SnGeSTe in #160
functional: r2SCAN+rVV10
theoretical smallest direct gap: 0.233 eV

Al₅P₃As₂ in #160, (112̄0) surface plane, 5.9 Å thick layer
functional: DFT (PBE)
theoretical smallest direct gap: 0.358 eV

zinc blende AlP, (110) surface plane, 17.4 Å thick layer
functional: PBE+D3(BJ)
theoretical smallest direct gap: 1.541 eV
expt.: bulk AlP (zincblende, F-43m): smallest direct gap = 3.62 eV (300 K, excitonic gap, photoluminescence)

rutile SnO₂
functional: HSE06@PBE
theoretical smallest direct gap: 2.764 eV
expt.: band gap = 3.6 eV (tetragonal)

rock salt NaBr in #225, (110) surface plane, 8.4 Å thick layer
functional: DFT (r2SCAN)
theoretical smallest direct gap: 4.458 eV
expt.: bulk NaBr (Fm-3m): band gap = 7.1 eV

Be₂Cd₃S₄Te in #119
functional: DFT (PBEsol)
theoretical smallest direct gap: 0.726 eV

ZnTe in #216, (110) surface plane, 6.6 Å thick layer
functional: PBE0@PBE
theoretical smallest direct gap: 3.295 eV
expt.: bulk ZnTe (cubic, F-43m): band gap = 2.25 eV (300 K)

alpha-HGaO2 in Pnma, (010) surface, 7.4 Å film
functional: HSE06@PBE
theoretical smallest direct gap: 4.300 eV
expt.: HGaO2 (Pnma): band gap = 4.9 eV (nanostructure, UV-vis absorption)

Sn₄PbS₃Te₂ in #160, (112̄0) surface plane, 6.5 Å thick layer
functional: DFT (PBE)
theoretical smallest direct gap: 0.598 eV

InGaPAs in #160, (112̄0) surface plane, 12.4 Å thick layer
functional: HSE06@PBE
theoretical smallest direct gap: 1.529 eV

PbF₂ in #92, (001) surface plane, 6.0 Å thick layer
functional: r2SCAN+D3(BJ)
theoretical smallest direct gap: 4.752 eV
expt.: bulk PbF2 (Fm-3m): band gap = 5.84 eV (298 K, reflectance)

brucite-type H₂CdO₂, ultrathin sheet, 2 ML
functional: HSE06@PBE
theoretical smallest direct gap: 3.621 eV